CuIrTi [Cmcm, orthorhombic], 2.5 GPa by r2SCAN meta-GGA → N(E) within ~0.2 eV of E_F 0.328 states/eV per atom
Bi3Al2Ga [Imm2, orthorhombic] by optB88-vdW → theoretical bandgap energy 0.00 eV
HgRuMo [I4mm, tetragonal], keeping the MoRuAu lattice by HSE06 hybrid DFT (remark: without LO-TO splitting) → maximum zone-center phonon frequency (no LO-TO splitting) 254 1/cm
PtCo [Pmma, orthorhombic] by GGA-PBEsol → lattice parameter a 4.254 Å, b-axis length 2.673 Å, unit-cell parameter c 4.557 Å, crystallographic density D_x 16.28 g cm⁻³, average nearest-neighbour interatomic distance 2.582 Å; vs experiment: PtCo (P4/mmm): density 15.5 g/cm³
NbAs [P4/nmm, tetragonal] by WC → V/N 16.9 A^3/atom; vs experiment: NbAs (I41md): volume 17.39 Å³/atom (diffraction)
FeLaBa2O6 [Fm-3m, cubic] by GGA-PBEsol (remark: not the ground state) → highest spin moment of any atom 2.321 μ_B
RuW2Ta3 [P3m1, trigonal] by GGA-PBEsol → V/N 16.1 A^3/atom
AgRhRu4 [P-6m2, hexagonal] by r2SCAN meta-GGA → crystallographic density D_x 12.02 g cm⁻³, average nearest-neighbour interatomic distance 2.609 Å, lattice parameter a 2.717 Å, unit-cell parameter c 13.29 Å, average of the 12 shortest interatomic distances from the Ag site 2.809 Å
CsTaTeO6 [P312] by DD-PBE0 → theoretical direct gap E_g,dir 5.285 eV
KH4WNS4 [I-4, tetragonal] by r2SCAN+D3(BJ) (remark: doubtful) → m_h* (harmonic average over directions) 2.978 m_0
AlPtS2 [R-3m] by HISS → theoretical bandgap energy 0.00 eV
GaHg3Sr [I4mm, tetragonal], -0.75% [100] uniaxial strain by GGA-PBEsol → theoretical bandgap energy 0.00 eV
Cs2Cd2SnTe4 [C2/m] by PET-OMAD-S (machine-learned potential) → V/N 36.8 A^3/atom
BiRb2SbO4 [C2, monoclinic], -3% [100] uniaxial strain by optPBE-vdW → elastic strain energy 2.292 meV/atom, σ (uniaxial, tension positive) -1.077 GPa
Al3WHf2 [R-3m, rhombohedral] by r2SCAN meta-GGA → (ρλ)_c 9.957 10⁻¹⁶ Ω m²
ZrNbRu [I4mm] by GGA-PBEsol → N(E) within ~0.2 eV of E_F 0.432 states/eV per atom, ⟨v_F⟩ 5.669 10⁵ m/s, polycrystalline shear modulus in the Voigt-Reuss-Hill approximation 84.26 GPa, aggregate Young's modulus Y (VRH) 220.3 GPa, elastic tensor component C11 329.5 GPa, elastic tensor component C12 132.0 GPa